Computed values

Within DFT-r2SCAN, the tantalum niobium carbide Ta₃NbC₄ (space group #12) (+0.5% [001] uniaxial strain) is found to have a lattice constant a of 10.48 Å, a lattice constant b of 3.158 Å, a lattice constant c of 5.505 Å, a density of 12.67 g/cm³, a mean distance to the nearest neighbour of 2.232 Å and a shortest distance from Nb to its first shell of neighbours of 2.251 Å. PbGeO₃ (space group #8) (+2% strain along [100], no Poisson relaxation) was studied in HSE06@PBE, where its computed smallest direct gap equals 1.239 eV. Within DFT-r2SCAN, the potassium hydride KH (space group #225) is found to have a volume of 22.6 Å³/atom. In the lab, it shows a volume of 23.15 Å³/atom (diffraction). Within DFT-PBE, the titanium yttrium germanide TiY₂Ge₂ (space group #127) is found to have a density of 5.633 g/cm³, a mean distance to the nearest neighbour of 2.772 Å, a lattice constant a of 7.166 Å, a lattice constant c of 4.258 Å and a mean distance from the Ti site to its 4 nearest neighbours of 2.813 Å. Within DFT-PBE, Ti₂CuMnY₄O₁₂ (space group #2) is found to have a largest spin moment on one atom of 3.650 μB. Within DFT-PBEsol, the cadmium zinc oxide CdZn₂O₃ (space group #5) is found to have a mean distance from the Cd site to its 4 nearest neighbours of 2.191 Å. the hafnium platinum silicide HfPtSi₂ (space group #31) (-3.6% isotropic strain within the (001) plane) was studied in r2SCAN+rVV10, where its computed band gap equals 0.00 eV. TaTiSi2 (space group Cmmm) was studied in LAK (remark: doubtful: it includes the strain energy of another functional's geometry), where its energy of formation equals -0.29 eV/atom. intermetallic KRbAu₂ (space group #225) (-1.6% isotropic strain within the (001) plane) was studied in PBEsol+D3, where its computed band gap equals 0.00 eV. SiS2 (space group P63/mmc) was studied in PBE+D3(BJ), where its density of states within about 0.2 eV of the Fermi level equals 0.138 states/eV per atom and its energy relative to the I-42d structure equals 475.8 meV/atom. Within PBE+D3, SnSSe (space group P2/m) (+2% uniaxial strain along [001]) (remark: without LO-TO splitting) is found to have a top optical phonon of 293 cm-1. YCo5 (space group P6/mmm) (-1.5% biaxial strain in the (10-10) plane, other dimensions held) was studied in DFT-PBE, where its density of states within about 0.2 eV of the Fermi level equals 1.565 states/eV per atom, its spin polarisation near the Fermi level equals -78.21 %, its largest spin moment on one atom equals 1.495 μB, its energy relative to the unstrained cell equals 7.256 meV/atom and its mean in-plane stress, positive in tension equals -5.656 GPa. Experimentally, unstrained YCo5 (P6/mmm) has an ordered moment of 1.72 μB (for Co, polarized neutron diffraction).